compound  space group  system  experimental value  theory  calculated energy gap [eV]
cubic sodium sulfide  -  P = 8 GPa  -  GW (G0W0 from PBE)  5.02
indium antimonide  -  P = 8 GPa  InSb (sphalerite, F-43m) at ambient pressure: band gap = 0.17 eV (300 K, direct)  PBEsol0  1.67
InGaN2  P-4m2, #115  -  In0.5Ga0.5N (alloy, wurtzite, P63mc): band gap = 1.75 eV (film, 295 K, optical absorption)  B3LYP  1.70
cubic perovskite potassium tantalate  -  -  band gap = 3.5 eV (perovskite)  HSE06@PBE  3.90
LiGaAl  P6_3/mmc, #194  -  -  r2SCAN  0.00
In2GaN3  P-3m1  -  -  HSE03  1.33
oldhamite (calcium sulfide)  -  P = 4 GPa  CaS (Fm-3m) at ambient pressure: band gap = 4.41 eV  PW91  2.14
calcium oxide  -  P = 20 GPa  CaO (Fm-3m) at ambient pressure: band gap = 6.9 eV (direct, optical)  r2SCAN  4.15
CaZn2P2  P-3m1  at 10 GPa  -  HSE06@PBE  1.44
aluminum arsenide  -  -1% uniaxial deformation along [111]  unstrained AlAs (F-43m): band gap = 2.15 eV (300 K)  HSE06@PBE  2.01
Na2ClF  P4/mmm, #123  -  -  HSE06  6.97
Ba2RuTaO6  Fm-3m  -  -  PBEsol  0.00